According to PET-OMAD-S (machine-learned potential), Cr3Si-type GeV₃ (-4.5% isotropic strain within the (001) plane) has an E_strain of 56.66 meV per atom and an average in-plane stress (tensile positive) of -16.66 GPa.
According to r²SCAN, FeO₂Sr (P4/mmm, #123) (+2.4% isotropic strain within the (001) plane) has a magnetization M of 0.91 μ_B/atom.
At the GGA-PBE level, Sr2HfPbO6 (P4/mmm) (remark: doubtful: it includes the strain energy of another functional's geometry) shows a ΔH_f of -2.46 eV atom⁻¹.
Experimentally, PbO (P4/nmm) has a volume of 19.63 Å³/atom (78 K, diffraction). At the r2SCAN+D3(BJ) level, α-PbO (P4/nmm) shows a V/N of 20.0 Å3/atom.
According to PBE+D3(BJ), Mo2SSeTe2 (P3m1) (-1.5% biaxial strain in the (0001) plane) has an E_strain of 6.591 meV per atom and an average in-plane stress (tensile positive) of -3.253 GPa.
According to MACE-MPA-0 (machine-learned potential), Mn₃Mo₃Sn₂ (Pm, #6) has a lowest zone-center optical phonon frequency (negative if imaginary) of 76.12 cm-1.
According to rigid-ion Morse (force field), Ba₂O₆TiZr (Pmm2, #25) (9 GPa) (remark: doubtful) has a V/N of 13.2 Å3/atom.
According to MS2, Ga2AlAs3 (Cm) has a calculated energy gap of 1.24 eV.
At the GGA-PBE level, ordered Hf₀.₂₅Zr₀.₇₅O₂ (Cmmm, #65) (cell parameters taken from HfSn₃O₈) shows a calculated energy gap of 3.69 eV.
According to GLLB-SC, a 2D sheet of CdF₂ has an electron effective mass of 0.65 m_0.
According to BLYP, In2Ga3AlN6 (Cm) (+1.5% biaxial strain in the (100) plane, other dimensions held) has a calculated lowest direct bandgap of 0.794 eV.
According to GGA-PBEsol, HfCo6Ge3Si3 (P-6m2) (at 6 GPa) has an electronic density of states near the Fermi level (within about 0.4 eV) of 0.627 states/eV per atom.
According to rev-vdW-DF2, MgGeO2 (C2/m) (at 20 GPa) has a hole effective mass (harmonic mean over directions) of 0.597 m_0.
According to HSE06@PBE, CdGePbS₄ (I-4, #82) (+1.2% isotropic strain within the (001) plane) has a calculated energy gap of 2.85 eV.
According to SevenNet-0 (machine-learned potential), Al₂As₃Ga₂P (R3m, #160) has a V/N of 22.9 Å3/atom.
As measured, unstrained AlN (hexagonal, P63mc) has a band gap of 6.28 eV (0 K). At the HSE level, AlN ([11-20] axis strained by -2.25%, remaining dimensions unchanged) shows a calculated lowest direct bandgap of 5.834 eV.
At the LDA level, HfSc3 (P-6m2) shows a Debye temperature from elastic constants of 306.6 K.
At the r²SCAN level, Au₅Sr (P6/mmm, #191) shows a ΔH_f of -0.49 eV atom⁻¹.
At the PET-MAD-S 1.6+D3(BJ) (machine-learned potential) level, Al₂N₅Sc₂Y (R3m, #160) (-3% isotropic strain within the (0001) plane) shows an E_strain of 33.20 meV per atom and an average in-plane stress (tensile positive) of -17.73 GPa.
At the PW91 level, cubic Br₃CsPb shows an electron effective mass of 0.23 m_0.
According to WC, HfO₈SiSn₂ (R3m, #160) (cell parameters taken from Sn₂GeSiO₈) has a calculated energy gap of 3.05 eV.
In the lab, S2W (P63/mmc) shows a volume of 17.68 Å³/atom (diffraction). At the optB86b-vdW level, 2H-S₂W (P6₃/mmc, #194) shows a V/N of 18.0 Å3/atom.
According to r²SCAN, AlCdInTe₄ (I-4, #82) (1 GPa) has a calculated energy gap of 1.45 eV.
According to MEAM (force field), FeMnNi₂ (Pmmm, #47) (remark: doubtful: it relaxed to a cell whose proportions differ from the given one's by over 8%) has a VRH shear modulus G of 69.30 GPa, an E_VRH of 183.5 GPa, an isotropic Poisson ratio (VRH) of 0.324, an isotropic aggregate V_P of 5.707 km/s, a transverse sound velocity v_t of the polycrystalline aggregate of 2.913 km/s and a Debye temperature from elastic constants of 429.3 K.